Computed values

With DFT (PBEsol), we obtain for W3MoO12 (Pmm2) (-1% biaxial strain in the (010) plane) (remark: doubtful) a hole eff. mass (directional harmonic avg.) of 1.633 m0.
Calculations on Sn₃SiC₄ (No. 187) with r2SCAN+rVV10 yield a D_calc of 5.724 g/cm³, a mean nearest-neighbour distance of 2.054 Å, a lattice constant a of 3.511 Å, a unit cell dimension c of 11.75 Å and an average distance from the Sn site to its 3 nearest neighbors of 2.112 Å.
Calculations on BaZn₂As₂ (No. 164) ((0001) plane strained biaxially by +1%) with DFT (r2SCAN) yield a lattice constant a of 4.325 Å, a unit cell dimension c of 7.554 Å, a D_calc of 5.671 g/cm³, a mean nearest-neighbour distance of 2.720 Å, a shortest Zn–X distance (X in the first shell) of 2.576 Å and a longest center-to-vertex distance in the Zn coordination polyhedron of 2.590 Å.
Calculations on RuCu2O2F4 (C2/m) (on the lattice of RuAg2O2F4) with SOGGA11-X yield a theoretical smallest direct gap of 2.968 eV and a median of the optical transition energies of 3.943 eV.
With DFT (PBEsol), we obtain for MnNi2 (Cmcm) (remark: not the ground state) a volume of 10.4 A^3/atom.
With DFT (r2SCAN), we obtain for Ti₃Co₃RuAl (No. 20) (+4.5% shear deformation between [100] and [010]) (remark: doubtful) an E_strain of 8.964 meV per atom and a tangential stress of 4.816 GPa.
With DFT (PBEsol), we obtain for La₂Pd₂In (No. 127) a D_calc of 8.427 g/cm³, a mean nearest-neighbour distance of 2.915 Å, a lattice constant a of 7.795 Å, a unit cell dimension c of 3.927 Å and an average distance from the La site to its 6 nearest neighbors of 3.040 Å.
With MACE-MPA-0 (machine-learned potential), we obtain for In₃Al₄P₄Bi₃ (No. 160) (remark: without LO-TO splitting) a maximum zone-center phonon frequency (no LO-TO splitting) of 444 cm^-1.
Calculations on Pt₄P₂O₉ (No. 62) with vdW-DF (remark: doubtful: it includes the strain energy of another functional's geometry) yield a heat of formation of -0.91 eV atom⁻¹.
With r2SCAN+D3(BJ)-ATM, we obtain for Hf5C4O (R-3m) a mean density of states in a window of roughly ±0.2 eV centred on EF of 0.262 states/eV per atom.
Calculations on Li₂PbSnS₂Se₂ (No. 113) with PET-OMat-S (machine-learned potential) yield a heat of formation of -0.79 eV atom⁻¹.
With PBEsol+U, we obtain for terbium gallium garnet (Tb₃Ga₅O₁₂) a net magnetization of 0.90 μB/atom.
When Ba2FeMoO6 (Fm-3m) is measured, the saturation moment per atom is 0.36 μB (powder, SQUID magnetometry). With TASK, we obtain for Ba₂FeMoO₆ (No. 123) a net magnetization of 0.52 μB/atom.
With PBEsol+DMFT, we obtain for TiS (P63/mmc) a max. long-lived d moment (PM state) of 0.215 Bohr magnetons, a maximum equal-time d-shell moment of 1.622 Bohr magnetons and a quasiparticle mass renormalisation of 1.288.
Calculations on PdAu₃Ga₆ (No. 156) (pressure: 8 GPa) with PET-OMAD-S (machine-learned potential) yield a volume of 16.9 A^3/atom.
Calculations on C₆H₁₂AgN₂O₈ (No. 2) (pressure: 4 GPa) with HSE06+D3(BJ) yield a volume of 8.0 A^3/atom.
Calculations on CdZrSi2O7 (C2) (-4.5% uniaxial strain along [100]) with DFT (LDA) yield an electron effective mass of 0.55 m0.
Calculations on Ga₄NPAs₂ (No. 25) with DFT (PBEsol) yield a volume of 18.7 A^3/atom.
With hybrid DFT (HSE06), we obtain for Ca4TiRuO8 (Cmmm) a net magnetization of 0.14 μB/atom.
Calculations on RuCo₃Ag (No. 160) (pressure: 2 GPa) with TM yield a net magnetization of 1.14 μB/atom.
With rVV10, we obtain for C5FeS5 (C2/c) (remark: without LO-TO splitting) a maximum zone-center phonon frequency (no LO-TO splitting) of 1370 cm^-1.
Calculations on YBiC3N6 (Cm) with DFT (r2SCAN) yield a D_calc of 4.730 g/cm³, a mean nearest-neighbour distance of 1.436 Å, a lattice constant a of 14.60 Å, a lattice parameter b of 3.840 Å, a unit cell dimension c of 5.264 Å and a β (conventional cell) of 96.11 degrees.
Calculations on C₁₀H₂₂MnN₄O₁₆P₄ (No. 2) (pressure: 5 GPa) with hybrid DFT (HSE06) (remark: doubtful) yield an electron effective mass of 6.82 m0.
Calculations on In6P2AsSb3 (P3m1) with DFT (r2SCAN) yield a heat of formation of -0.25 eV atom⁻¹.